Calculated properties

## ZnLi [Pm-3m], (110) surface plane, 4.3 Å thick film
DFT (PBE) results
vacuum work function: 2.98 eV

## RuFe [P4/mmm], (110) surface plane, 7.3 Å thick film
DFT (PBEsol) results
remark: doubtful
density of electronic states g(E) within roughly 0.2 eV on either side of the Fermi level: 1.556 states/eV per atom

## Ag3NaI4 [P-43m]
DFT (PBEsol) results
calculated bandgap: 1.69 eV

## chalcopyrite In0.5Ga0.5P, (110) surface plane, 4.0 Å thick film
DFT (PBE) results
calculated direct band gap: 2.014 eV
experimental value: bulk In0.5Ga0.5P (alloy, F-43m): band gap 1.9 eV (295 K)

## cobalt arsenic sulfide [P2_13]
PET-OMat-S+D3(BJ) (machine-learned potential) results
V/N: 14.0 A^3/atom
experimental value: CoAsS (Pca21): volume 14.51 Å³/atom (diffraction)

## Co2Cu [C2/m], (001) surface, 11.3 Å film
DFT (PBE) results
net magnetization: 1.13 μB/atom

## Cu3AgO2 [R-3m], (0001) surface plane, 9.2 Å thick film
PBE+U results
remark: doubtful: it includes the strain energy of another functional's geometry
specific surface energy: 0.25 J/m2

## AlPd4RuI2 [I4/mmm], neutral missing Al atom, 32-atom host supercell
PBE+D3(BJ) results
average outward breathing displacement of the defect's nearest neighbours: -0.061 Å
largest displacement magnitude among host-lattice atoms: 0.129 Å

## B2 iron monoaluminide, Si atom occupying an Al lattice site, 1 of 16 replaced
PET-OMat-S (machine-learned potential) results
substitution energy: -0.62 eV

## VMo3Te4S4 [Pm]
r2SCAN+D3(BJ) results
average distance from Te to its 3 nearest neighbors: 2.747 Å
average distance from S to its 3 nearest neighbors: 2.417 Å

## V3As2Se3 [P-62m]
DFT (PBEsol) results
remark: not the ground state
cell parameter a: 7.016 Å
lattice parameter c: 3.194 Å

## ferroelectric LN [R3c]
DFT (PBEsol) results
cell parameter a: 5.133 Å
lattice parameter c: 13.81 Å
mass per unit volume: 4.674 g cm⁻³
mean NN distance: 1.917 Å
average distance from Nb to its 6 nearest neighbors: 1.997 Å
experimental value: a = 5.148, c = 13.863 Å (single crystal, congruent composition), density 4.64 g/cm³ (trigonal 3m, single crystal)

## NbTaHfC3 [P3m1], (11-20) surface plane, 6.4 Å thick film
r2SCAN meta-GGA results
vacuum work function: 3.86 eV

## SrMg2N2 [P-3m1], (11-20) surface, 5.5 Å film
DFT-LDA results
IP: 3.57 eV

## BiSbTe2 [P3m1], As atom occupying a Sb lattice site (site 1 of 3), 1 of 9 replaced
PET-OMAD-S+D3(BJ) (machine-learned potential) results
substitution energy: 0.13 eV

## SnSi2Ge3 [Cmc2_1]
DFT (PBE) results
E_f: 0.05 eV atom⁻¹